evGW0@r²SCAN run on Sr3ScRhO6 (space group R-3c), Ba substituting for Sr, 1 in 12 finished: calculated largest gap near EF = 4.559 eV, calculated gap between the highest occupied and lowest unoccupied levels = 4.559 eV
GW (G₀W₀@PBEsol) run on orthorhombic SrLaAgS2Te (space group Cmcm) finished: calculated largest gap near EF = 1.977 eV, calculated gap between the highest occupied and lowest unoccupied levels = 1.977 eV
GGA-PBEsol run on tetragonal Ba3InSe4Cl (space group I4/mcm) (remark: doubtful: it relaxed to a cell whose proportions differ from the given one's by over 8%) finished: calculated largest gap near EF = 2.263 eV, calculated gap between the highest occupied and lowest unoccupied levels = 2.263 eV
B1WC run on trigonal In3PSb2 (space group P3m1) (remark: doubtful: the k-mesh, or the interpolation on it, may be too coarse) finished: calculated largest gap near EF = 0.370 eV, calculated gap between the highest occupied and lowest unoccupied levels = 0.370 eV
GW (G₀W₀@r²SCAN) run on trigonal RbSe (space group P31m), Cs_Rb defect (site 1 of 2), 1 out of 18 finished: calculated largest gap near EF = 2.932 eV, calculated gap between the highest occupied and lowest unoccupied levels = 2.932 eV
M06-SX run on hexagonal cesium magnesium iodide (space group P6_3/mmc), Br_I defect, 1 out of 18 finished: calculated largest gap near EF = 4.424 eV, calculated gap between the highest occupied and lowest unoccupied levels = 4.424 eV [lab value: undoped CsMgI3 (CsNiCl3 type, P63/mmc): band gap = 4.8 eV (approximate value)]
r²SCAN+rVV10 run on 8H-zinc sulphide (space group P6_3mc) finished: calculated largest gap near EF = 2.720 eV, calculated gap between the highest occupied and lowest unoccupied levels = 2.720 eV [lab value: band gap = 3.83 eV (8H)]
RS-DDH run on rhombohedral K2SrCr2O8 (space group R-3m), neutral V_Sr defect, 52-atom supercell (remark: doubtful: the cell's symmetry or starting geometry may have kept it from a lower structure) finished: calculated largest gap near EF = 3.962 eV, calculated gap between the highest occupied and lowest unoccupied levels = 0.619 eV
HSE06 run on orthorhombic Ga7AlP6As2 (space group Cmm2), Te_As defect, 1 out of 4 finished: calculated largest gap near EF = 1.809 eV, calculated gap between the highest occupied and lowest unoccupied levels = 0.000 eV
HISS+SOC run on monoclinic Hg2Zn3Se2Te3 (space group Cm), neutral Te_i defect, 30-atom supercell finished: calculated largest gap near EF = 1.239 eV, calculated gap between the highest occupied and lowest unoccupied levels = 1.239 eV
SCAN+rVV10 run on monoclinic CsGaSe2 (space group C2) finished: calculated largest gap near EF = 2.801 eV, calculated gap between the highest occupied and lowest unoccupied levels = 2.801 eV
HSE06 run on HfSSe, neutral V_Hf defect (next to 2 S and 4 Se) in a sheet, 36-atom supercell finished: calculated largest gap near EF = 1.728 eV, calculated gap between the highest occupied and lowest unoccupied levels = 1.728 eV
MVS run on orthorhombic MgHg2S3 (space group Imm2), Ga_Hg defect, 1 out of 10 finished: calculated largest gap near EF = 1.789 eV, calculated gap between the highest occupied and lowest unoccupied levels = 0.000 eV
HSE06 run on orthorhombic ordered Ga0.875Al0.125As (space group Fmm2), Ti_Ga defect (site 1 of 3), 1 out of 21 finished: calculated largest gap near EF = 1.559 eV, calculated gap between the highest occupied and lowest unoccupied levels = 1.559 eV, M_tot per cell = 1 Bohr magnetons, maximum atom-resolved spin moment = 0.867 Bohr magnetons
HSE06 run on triclinic LiFeO3 (space group P1), neutral V_Fe defect (site 2 of 2), 30-atom supercell (remark: not the ground state; doubtful) finished: calculated largest gap near EF = 1.739 eV, calculated gap between the highest occupied and lowest unoccupied levels = 1.739 eV, M_tot per cell = 10 Bohr magnetons, maximum atom-resolved spin moment = 2.460 Bohr magnetons
GW (G₀W₀@PBEsol) run on triclinic Pb7S2Se2Te3 (space group P-1), neutral Se_Te defect (site 2 of 2), 28-atom supercell finished: calculated largest gap near EF = 0.740 eV, calculated gap between the highest occupied and lowest unoccupied levels = 0.740 eV
HSE06 run on trigonal ScAgSe2 (space group P-3m1), In_Sc defect, 1 out of 9 finished: calculated largest gap near EF = 1.093 eV, calculated gap between the highest occupied and lowest unoccupied levels = 1.093 eV
HSE06 run on HNiOF (space group R3m), neutral O vacancy, 28-atom cell finished: calculated largest gap near EF = 4.162 eV, calculated gap between the highest occupied and lowest unoccupied levels = 4.162 eV, M_tot per cell = 14 Bohr magnetons, maximum atom-resolved spin moment = 1.753 Bohr magnetons
HSE06 run on triclinic ordered CdS0.5Se0.5 (space group P-1), Cl_Se defect (site 2 of 2), 1 out of 9 finished: calculated largest gap near EF = 0.693 eV, calculated gap between the highest occupied and lowest unoccupied levels = 0.000 eV
v2-sregTM run on rhombohedral Na3WO3F3 (space group R3), neutral W_Na defect (site 3 of 3), 30-atom supercell finished: calculated largest gap near EF = 2.096 eV, calculated gap between the highest occupied and lowest unoccupied levels = 0.000 eV
GGA-PBEsol run on orthorhombic KCuS (space group Pnma), Ni_Cu defect, 1 out of 8 (remark: doubtful) finished: calculated largest gap near EF = 1.140 eV
HSEsol run on trigonal CsLaPbF6 (space group P3) finished: calculated largest gap near EF = 6.534 eV, calculated gap between the highest occupied and lowest unoccupied levels = 6.534 eV
HSE06 run on rhombohedral Ca3Lu4O9 (space group R3), S_O defect (site 3 of 3), 11.1% S-doped finished: calculated largest gap near EF = 4.779 eV, calculated gap between the highest occupied and lowest unoccupied levels = 4.779 eV
HSE06 run on hexagonal RbK2Bi (space group P-6m2), Na_K defect (next to 3 Bi and 6 K), 1 out of 12 finished: calculated largest gap near EF = 0.374 eV, calculated gap between the highest occupied and lowest unoccupied levels = 0.374 eV
HISS run on H2MnP2O7 (space group C2/c), Cr substituting for Mn, 1 in 4 finished: calculated largest gap near EF = 5.876 eV, calculated gap between the highest occupied and lowest unoccupied levels = 5.876 eV, M_tot per cell = 19 Bohr magnetons, maximum atom-resolved spin moment = 4.429 Bohr magnetons
DD-r²SCANH run on GeS2 (space group Pc) finished: calculated largest gap near EF = 4.278 eV, calculated gap between the highest occupied and lowest unoccupied levels = 4.278 eV [lab value: GeS2 (amorphous): optical gap = 3.07 eV (298 K, Tauc gap)]
r²SCAN run on rhombohedral Sr3ScCrO6 (space group R-3c), Cl_O defect, 1 out of 24 (remark: not the ground state) finished: calculated largest gap near EF = 1.790 eV, calculated gap between the highest occupied and lowest unoccupied levels = 0.128 eV
r²SCAN run on tetragonal Ga2AlN3 (space group P-4m2), neutral V_Ga defect (site 2 of 3), 48-atom supercell finished: calculated largest gap near EF = 1.654 eV, calculated gap between the highest occupied and lowest unoccupied levels = 0.000 eV [lab value: Ga2AlN3 (alloy, P63mc): band gap = 4.09 eV (film, photoluminescence peak)]
r²SCAN run on orthorhombic B4PAsSb2 (space group Pmm2) finished: calculated largest gap near EF = 0.366 eV, calculated gap between the highest occupied and lowest unoccupied levels = 0.366 eV
r²SCAN run on tetragonal MnAlSi (space group I4mm), Bi_Si defect, 1 out of 16 finished: calculated largest gap near EF = 0.489 eV, calculated gap between the highest occupied and lowest unoccupied levels = 0.000 eV
HSE06 run on monoclinic Mg2Zn5O7 (space group C2/m), Al_Zn defect (site 1 of 3), 1 out of 15 finished: calculated largest gap near EF = 3.108 eV, calculated gap between the highest occupied and lowest unoccupied levels = 0.000 eV
PBEsol0 run on BiAs3S6 (space group P21/m), Te substituting for S (site 1 of 6), 1 in 24 finished: calculated largest gap near EF = 1.830 eV, calculated gap between the highest occupied and lowest unoccupied levels = 1.830 eV